HSE06+D3(BJ) run on MgS2O6 (space group R3, No. 146) finished: elastic modulus C33 = 29.68 GPa, elastic modulus C44 = 2.98 GPa, ν (Hill average) = 0.230
MS2 run on TiPtAuCu (space group I-4m2, No. 119) finished: D(E) averaged from about 0.2 eV below to about 0.2 eV above E_F = 0.600 states/eV per atom, average Fermi velocity = 1.801 10⁵ m/s
HSE06 run on ordered Sr0.5Ca0.5SnO3 (space group Amm2, No. 38) finished: computed E_gap = 4.25 eV
optB88-vdW run on NaIrF6 (space group R-3, No. 148) (remark: doubtful: it includes the strain energy of another functional's geometry) finished: ΔE_f = -1.99 eV per atom
r2SCAN run on pseudocubic Si3P4 (space group P-43m, No. 215), -1.5% biaxial strain in the (110) plane finished: cell volume per atom = 18.2 Å³ per atom
HSE06 run on HfCoNiSi3 (space group R3m, No. 160), -0.5% biaxial strain in the (0001) plane finished: cell volume per atom = 14.3 Å³ per atom
r2SCAN run on CdThF6 (space group Fm-3m, No. 225) finished: cell volume per atom = 22.1 Å³ per atom
LDA run on Lu3FeSb (space group Pm-3m) finished: cell volume per atom = 23.0 Å³ per atom
LDA run on SrCeHg2 (space group P4/mmm, No. 123) finished: computed E_gap = 0.00 eV
PBEsol run on CaTeF6 (space group C2/m) finished: crystallographic density D_x = 2.919 g/cm³, mean nearest-neighbour distance = 2.099 Å, cell parameter a = 10.54 Å, lattice parameter b = 6.115 Å, cell length c = 6.088 Å, conventional unit-cell parameter β = 125.3 °
rev-vdW-DF2 run on ScGa2Al2N5 (space group R3m) finished: computed E_gap = 2.59 eV
revM11 run on isokite (CaMgPO4F), +2.25% shear strain between [100] and [010] finished: computed E_gap = 13.55 eV
MACE-MPA-0 (machine-learned potential) run on Nb3Zn2In (space group P4/mmm, No. 123) finished: bulk modulus K = 151 GPa
PBEsol run on MgYNi2Ga2 (space group P-3m1, No. 164) finished: electron-phonon resistivity at 300 K = 25.3 μΩ cm
PET-OMat-S+D3(BJ) (machine-learned potential) run on AgHS (space group Aem2), -1.5% biaxial strain in the (100) plane finished: softest optical mode frequency at q = 0 (negative if unstable) = 39.38 cm⁻¹
optB88-vdW run on Ti3O (space group R-3c, No. 167) (remark: doubtful: it includes the strain energy of another functional's geometry) finished: ΔE_f = -1.54 eV per atom
LDA run on ordered Cd0.5Mg0.25Zn0.25S0.5Se0.5 (space group Pm, No. 6) finished: orientationally averaged effective hole mass (harmonic average) = 0.291 m₀
HSE06 run on SrAgSb (space group P63/mmc, No. 194) finished: computed minimum direct energy gap = 1.108 eV
r2SCAN+D4 run on beryllium telluride (space group P42/mnm, No. 136), +2% uniaxial strain along [110] finished: strain energy = 1.716 meV/atom, uniaxial tensile stress (negative in compression) = 1.193 GPa
r2SCAN run on Cs3KPt2H4 (space group P-4m2) finished: ΔE_f = -0.39 eV per atom
LAK run on Ti2W2C3 (space group I4/mmm, No. 139) (remark: doubtful: it includes the strain energy of another functional's geometry) finished: ΔE_f = -0.35 eV per atom
GFN1-xTB (tight binding) run on ordered Si0.25Ge0.75 (space group R-3m, No. 166) finished: softest optical mode frequency at q = 0 (negative if unstable) = 46.03 cm⁻¹
SCAN run on cubic perovskite BaNbO3 (space group Pm-3m), at 15 GPa finished: D(E) averaged from about 0.2 eV below to about 0.2 eV above E_F = 0.227 states/eV per atom
PET-OMat-S+D3(BJ) (machine-learned potential) run on P2S (space group P21/m, No. 11) finished: cell volume per atom = 18.7 Å³ per atom
PET-OMAD-S (machine-learned potential) run on ordered ZnS0.75Te0.25 (space group R3m, No. 160), -3% uniaxial strain along [0001] (remark: without LO-TO splitting) finished: highest-frequency Γ mode without LO–TO splitting = 347 cm⁻¹
HSE06 run on Rb3CO3F (space group P63/m, No. 176) finished: cell volume per atom = 19.4 Å³ per atom; vs measured: Rb3CO3F (R-3c): volume = 18.92 Å³/atom (diffraction)
r2SCAN run on MgGaAlSeSTe2 (space group P1), +0.5% biaxial strain in the (010) plane (remark: without LO-TO splitting) finished: highest-frequency Γ mode without LO–TO splitting = 401 cm⁻¹
evGW@r2SCAN run on GaAl2As2Sb (space group I-4m2, No. 119), +2.25% uniaxial strain along [100], other dimensions held finished: computed minimum direct energy gap = 1.901 eV
r2SCAN run on ordered Mg0.8Cd0.2S0.2Se0.8 (space group Imm2, No. 44) (remark: without LO-TO splitting) finished: highest-frequency Γ mode without LO–TO splitting = 354 cm⁻¹
mTASK run on aluminium monoxycarbide (space group I-42d, No. 122) finished: effective mass of electrons = 0.35 m₀
HSEsol run on WPdSi2 (space group P4/mmm, No. 123) finished: computed E_gap = 0.00 eV
PBEsol run on WAlS4 (space group Cmmm), +1.8% shear strain between [100] and [001] finished: D(E) averaged from about 0.2 eV below to about 0.2 eV above E_F = 0.594 states/eV per atom, strain energy = 1.277 meV/atom, τ_shear = 1.211 GPa